tetragonal CoCs5SeO2 in P4/mmm, tetragonal by DFT (r2SCAN) -> bulk modulus 21 GPa
rhombohedral Ga2MgGeO6 in R-3, rhombohedral by DFT (LDA) -> calculated band gap 3.4 eV
orthorhombic CoFe14Mn in Cmmm, orthorhombic by MEAM (force field) -> shear modulus (Hill average) 83.37 GPa, Young's modulus (Hill average) 216.2 GPa, Poisson's ratio (Hill average) 0.297, longitudinal speed of sound in a polycrystal 6.034 km/s, transverse speed of sound in a polycrystal 3.243 km/s, elastic Debye temperature 474.5 K
trigonal Pt2Si3 in P-3m1, trigonal by DFT-PBEsol -> volume 16 Å³/atom
triclinic C4H8N10O8 in P-1, triclinic, at 1.5 GPa by DFT (LDA) -> volume 8 Å³/atom [lab value: C4H8N10O8 (P-1) at ambient pressure: volume 9.79 Å³/atom (296 K, diffraction)]
cubic Rh2MgS4 in Fd-3m, cubic by vdW-DF2 -> bulk modulus 84 GPa
trigonal NiKO6I in P312, trigonal by RS-DDH -> onset of strong absorption (10 per μm) 3.719 eV, reflectance at 589 nm 13.01 %, refractive index at 589 nm 2.128, extinction coefficient at 589 nm 0.000, refractive index at 193 nm 1.774, extinction coefficient at 193 nm 0.884
hexagonal Fe5Si in P-62m, hexagonal by OFR2 -> magnetic moment 0.8 μB/atom
tetragonal Zn5CoFe4 in P4/mmm, tetragonal, on the lattice of Fe4CoAl5 by DFT-PBEsol (remark: doubtful) -> magnetocrystalline anisotropy (positive for an easy axis) 0.030 meV/atom
orthorhombic Li2SrSiTe4 in I222, orthorhombic by DFT-PBEsol -> hole mass (harmonic mean over directions) 0.416 m_e, shear modulus (Hill average) 14.11 GPa, Young's modulus (Hill average) 36.44 GPa, Poisson's ratio (Hill average) 0.291, longitudinal speed of sound in a polycrystal 3.232 km/s
delta-tantalum(III) nitride in Fm-3m, cubic by hybrid DFT (HSE06) -> volume 11 Å³/atom [lab value: TaN (P6/mmm): volume 11.31 Å³/atom (diffraction)]
FeNbGe2 in Pmmn, spins parallel by DFT (r2SCAN) -> volume 15 Å³/atom